Simulation summary

1. Mg2Zn5CdO8 (P1): AM05 calculated Eg 1.1 eV
2. CdHgS2 (P3m1), selenium atom occupying a sulfur lattice site (Se_S) (next to 1 Cd and 3 Hg), 1/18 substitution: HSE06@PBE calculated widest gap in the density of states around EF 1.074 eV, calculated ε(lowest unoccupied) − ε(highest occupied) 1.074 eV
3. BiInSe3 (R3m), 2D sheet, 3L: HSE06@PBE calculated min. direct gap 1.194 eV
4. O4RuW (Cmmm): DFT-r2SCAN D(E) averaged from about 0.2 eV below to about 0.2 eV above EF 0.386 states/eV per atom
5. IInPTa (P3m1), 2D sheet, number of layers: 1: rev-vdW-DF2 (remark: doubtful) electron work function 3.5 eV
6. GeSi5 (Cmc2_1), phosphorus atom occupying a silicon lattice site (P_Si) (site 1 of 5), 1/30 substitution: DFT-PBE calculated widest gap in the density of states around EF 0.283 eV, calculated ε(lowest unoccupied) − ε(highest occupied) 0.000 eV
7. Sn3SiC4 (P-43m): MACE-MPA-0 (machine-learned potential) cell volume per atom 15 Å3/atom
8. C2GeN4 (Pn-3m): PET-OMAD-S (machine-learned potential) cell volume per atom 23 Å3/atom
9. Mo2SSe3 (C2/m), 2D sheet, 2L: rVV10 VBM depth below vacuum 5.0 eV
10. Pb2SnSeTe2 (P-3m1), (10-10) surface, 3.9 Å film: PET-OMat-S (machine-learned potential) surface energy σ 0.4 J m-2
11. tiemannite (HgSe), (110)-oriented surface, t_film = 8.9 Å: PBE+D3(BJ) VBM depth below vacuum 5.4 eV; vs expt.: HgSe (F-43m): ionisation energy = 5.8 eV (photoelectric threshold)
12. rhombohedral S2W: PBE+D3(BJ) directionally averaged hole effective mass (harmonic mean) 0.622 m_0; vs expt.: S2W (single layer, P63/mmc): hole mass = 0.4 m_e (monolayer, film, 110 K, ARPES)